Computed values

As2SO2 [C2], +1.5% biaxial strain in the (001) plane by HSE06+D3 → calculated bandgap 3.6 eV
ordered IrSnSe0.5S0.5 [Pc], under biaxial strain of +2.4% in the (010) plane by r2SCAN+rVV10+SOC → me* 1.67 m0
BiCoRh2 [I4/mmm], spiral magnetic structure, 120° turn angle by HSE12s → mean density of states in a window of roughly ±0.4 eV centred on EF 0.271 states/eV per atom, largest on-site spin moment 2.554 Bohr magnetons
Br3RbTi [P6_3/mmc], (11-20) in-plane biaxial strain of -2.4%, no out-of-plane cell relaxation by LDA → net magnetic moment μ 0.2 μB/atom
C6H12N2PdS4 [P-1], at 3 GPa by DD-r2SCANH → calculated min. direct gap 4.283 eV
BiSc [Pm-3m] by rSCAN (remark: doubtful) → average vF 2.904 10⁵ m/s
MoS2 [P-6m2], under biaxial strain of -1.5% in the (0001) plane by HSE06+D3 → length of lattice vector a 3.087 Å, lattice parameter c 19.30 Å, mass density 5.006 g/cm³, average nearest-neighbor distance ⟨dNN⟩ 2.371 Å, shortest Mo–neighbor distance in the first coordination shell 2.371 Å, longest center-to-vertex distance in the Mo coordination polyhedron 2.371 Å [observed: unstrained MoS2 (hexagonal, molybdenite, P63/mmc): density = 5.06 g/cm³ (288 K)]
ordered HfRhSb0.75As0.25 [P-43m], at the lattice parameters of Ti4Rh4Sb3As by M06-SX → calculated min. direct gap 1.761 eV
As4Ca3Zn2 [C2/m] by r2SCAN+SOC (remark: doubtful: it includes the strain energy of another functional's geometry) → ΔHf -1.0 eV atom⁻¹
Au3Ag4Pd2In3 [P3m1] by GGA-PBEsol → calculated bandgap 0.0 eV
Zr3TeSeS4, sheet by r²SCAN → E_vac − E_CBM 5.1 eV
HfMo2N2V [Amm2], at the lattice parameters of TiVMo2N2 by r2SCAN+SOC → calculated bandgap 0.0 eV
CTe2 [P4_2/mnm], at 1.5 GPa by r2SCAN+D3(BJ) → V/N 32 Å³ per atom
fcc Ar [Fm-3m] by r2SCAN+D3(BJ) → me* 0.57 m0 [observed: electron mass = 0.45 m_e (solid, from Wannier series of CH3I impurity, impurity exciton spectra)]
B-type Gd2O3 by r²SCAN → largest on-site spin moment 6.754 Bohr magnetons
Ti3Cu4 [I4/mmm], -2.4% biaxial strain in the (001) plane by r²SCAN → mean density of states in a window of roughly ±0.2 eV centred on EF 0.407 states/eV per atom, spin polarisation in the vicinity of the Fermi level -2.35 %, largest on-site spin moment 0.432 Bohr magnetons, elastic strain energy 11.20 meV atom⁻¹, avg. in-plane stress (+ = tension) -4.923 GPa [observed: unstrained Ti3Cu4 (I4/mmm): ordered moment = 0.17 μB (single crystal, for Ti, 5 K, single-crystal neutron diffraction)]